Computed values

We ran GGA-PBE on Ga3Al2P2Sb3 (space group Imm2) and found that its electron effective mass is 0.08 m0.
When rhombohedral TiSi6C7 (space group No. 160) (under uniaxial strain of +1.5% in the [0001] direction, other dimensions fixed) is calculated with GFN1-xTB (tight binding), the electron effective mass is 1.76 m0.
When tetragonal Cs2PbGeI6 (space group No. 123) (at 3 GPa) is calculated with GGA-PBE, the electron effective mass is 0.10 m0.
When orthorhombic BaSrHf2O6 (space group No. 25) ((100)-plane biaxial strain: +2%) is calculated with PBE+rVV10L, the electron effective mass is 0.55 m0.
We ran GLLB-SC on α-gallium oxide (space group No. 167) and found that its electron effective mass is 0.27 m0. Measurements on Ga2O3 (alpha (corundum, rhombohedral), R-3c) find an electron mass of 0.316 m_e (film, along c, infrared ellipsometry).
When Y3AlO6 (space group Cm) (-1.2% biaxial strain in the (001) plane) is calculated with GGA-PBE, the electron effective mass is 0.46 m0.
When HfTi2SiO8 (space group C2/m) is calculated with SCAN (remark: doubtful), the electron effective mass is 1.14 m0.
We ran r²SCAN on HfWO5 (space group I4mm) and found that its electron effective mass is 0.49 m0.
When hexagonal GeHfO4 (space group No. 186) is calculated with GGA-PBEsol, the electron effective mass is 0.74 m0.
When monoclinic Mo4Se4TeS3 (space group No. 8) (+3% uniaxial deformation along [100]) is calculated with LDA, the electron effective mass is 0.59 m0.
When SnC2O6 (space group C2) is calculated with mBJ, the electron effective mass is 0.86 m0.
We ran GGA-PBEsol on monoclinic HfTi3O8 (space group No. 8) ((100)-plane biaxial strain: +1%) and found that its electron effective mass is 0.66 m0.
We ran GFN1-xTB (tight binding) on monoclinic W2MoS5Se (space group No. 8) (-2% uniaxial deformation along [010]) and found that its electron effective mass is 0.89 m0.
We ran r²SCAN on a freestanding sheet of lead iodide and found that its electron effective mass is 0.29 m0.
When zincblende aluminum phosphide (+3.6% uniaxial deformation along [110]) is calculated with r²SCAN (remark: doubtful: the result may have an error that comes from the set-up or the analysis), the electron effective mass is 0.35 m0.
When tetragonal Na2HgF4 (space group No. 139) (at 2 GPa) is calculated with GGA-PBEsol, the electron effective mass is 0.64 m0.
We ran r²SCAN+rVV10 on Li2PBiO6 (space group R3) and found that its electron effective mass is 0.56 m0.
We ran r²SCAN on Y3In2Al2GaN8 (space group Cm) (+2.4% uniaxial strain along [100], other dimensions held) and found that its electron effective mass is 0.66 m0.
When monoclinic H2CdSiO4 (space group No. 6) is calculated with GGA-PBEsol, the electron effective mass is 0.34 m0.
When Y2GeSiO7 (space group Cm) is calculated with GGA-PBE, the electron effective mass is 0.49 m0.
When monoclinic PbSi5N8 (space group No. 6) is calculated with GFN1-xTB (tight binding) (remark: doubtful), the electron effective mass is 1.61 m0.
We ran GGA-PBE on ZrSi2C3 (space group P63mc) and found that its electron effective mass is 0.50 m0.
We ran GGA-PBE on delafossite CuRhO2 (space group No. 166) and found that its electron effective mass is 0.54 m0.
We ran mBJ on TlI-type tin monosulfide and found that its electron effective mass is 0.23 m0. Measurements on SnS (orthorhombic, Pnma) find an electron mass of 0.45 m_e (density-of-states).
When Ga4AlP4As (space group Imm2) is calculated with GGA-PBEsol (remark: doubtful), the electron effective mass is 0.32 m0.
When rutile-type zirconia (space group No. 136) is calculated with GGA-PBE (remark: doubtful), the electron effective mass is 0.81 m0.
We ran GLLB-SC on γ-Zn3P2O8 (+2% uniaxial deformation along [010]) and found that its electron effective mass is 0.47 m0.
When rhombohedral hafnium silicate (space group No. 166) is calculated with LDA+U, the electron effective mass is 0.83 m0.
When orthorhombic MgPbZnS3 (space group No. 44) is calculated with GGA-PBE, the electron effective mass is 0.34 m0.
We ran LDA on orthorhombic antimony selenide (space group No. 62) (+1% uniaxial deformation along [010]) (remark: doubtful) and found that its electron effective mass is 0.15 m0. Measurements on unstrained Sb2Se3 (Pnma) find an electron mass of 2.2 m_e.
When orthorhombic tantalum pentoxide (space group No. 65) ((010)-plane biaxial strain: -1%) is calculated with LDA (remark: doubtful), the electron effective mass is 0.38 m0.
We ran GGA-PBEsol on cubic NaLi7O4 (space group No. 215) and found that its electron effective mass is 0.61 m0.